Simulation summary

According to r2SCAN, the (001) FeZn surface in P4/mmm has a surface formation energy of 1.96 J/m2. According to r2SCAN+D4, the (111) LaAsTe surface in Pnma has a surface formation energy of 0.75 J/m2. At the r2SCAN+U level, Cu₂VO₅ in C2/m shows a volume of 13.0 Å3/atom. According to HSE06, monoclinic ZrO2 in P21/c (remark: without LO-TO splitting) has an ω_max(Γ) of 758 1/cm. Experimentally, ZrO2 (P21/c) has a highest zone-centre phonon of 753 cm⁻¹ (monoclinic, powder, Raman spectroscopy). According to r2SCAN+rVV10, CuBe2GaTe4 in I-42m has a r2SCAN phonon thermal conductivity in the a direction at room temperature from Boltzmann transport theory of 22.59 W m-1 K-1, a κ_lat,b (300 K, BTE, r2SCAN) of 22.59 W m-1 K-1, a r2SCAN BTE lattice thermal conductivity along c at room temperature of 18.94 W m-1 K-1, a MFP below which phonons contribute 50% of κ_lat at room temperature (r²SCAN, BTE) of 161.6 nm, an isotopically pure average lattice thermal conductivity at room temperature (r2SCAN, BTE) of 22.73 W m-1 K-1 and a 4ph scattering rate Γ_4ph normalised by the total rate for heat-carrying modes at room temperature (BTE with r2SCAN force constants) of 11.2 %. According to r2SCAN, Mg₆Ag₅Tl in P4/mmm has a bulk modulus B of 61 GPa. According to Boltzmann equation in r2SCAN+rVV10, Ga4GeSb2S in I-42m has a fraction of the phonon thermal conductivity carried by interband tunneling at room temperature (r2SCAN BTE) of 1.34 %, a κ_L anisotropy (max/min) at room temperature from the r²SCAN phonon BTE of 1.11, a 300 K lattice thermal conductivity (LTC) in the lowest-κ direction from r2SCAN Boltzmann transport calculations of 8.05 W m-1 K-1, an average frequency-normalised phonon linewidth at room temperature (Boltzmann transport, r2SCAN) of 1.22 % and an average lattice thermal conductivity at room temperature from the Boltzmann transport equation with r2SCAN of 8.62 W m-1 K-1. According to r2SCAN, the (0001) surface of Ti2InN in P63/mmc has a surface formation energy of 1.92 J/m2. According to r2SCAN, ZrNbO₄F in Cc has a bulk modulus B of 89 GPa. At the Boltzmann equation in r2SCAN+rVV10, with Se's mass set to 32 level, Y₂SnSe in I4₁/amd (temperature: 300, mass of: Se, mass: 32.0) (remark: without scattering by electrons; metallic, and in good metals electrons carry most of the heat; the lattice part leaves out scattering by electrons, so may be too high) shows a b-direction κ_ph at room temperature from the Peierls–Boltzmann equation at the r²SCAN level, with one element assigned a different atomic mass of 14.98 W m-1 K-1 and a κ_L along c at room temperature (r2SCAN BTE, mass of one atomic species changed) of 9.41 W m-1 K-1. According to r2SCAN, the (110) HfNi₄As₂ surface in P4₂/mnm (non-spin-polarized) has a surface formation energy of 1.54 J/m2. According to PBEsol, the (010) Hf₄PdCu surface in Cmmm has a surface formation energy of 1.93 J/m2.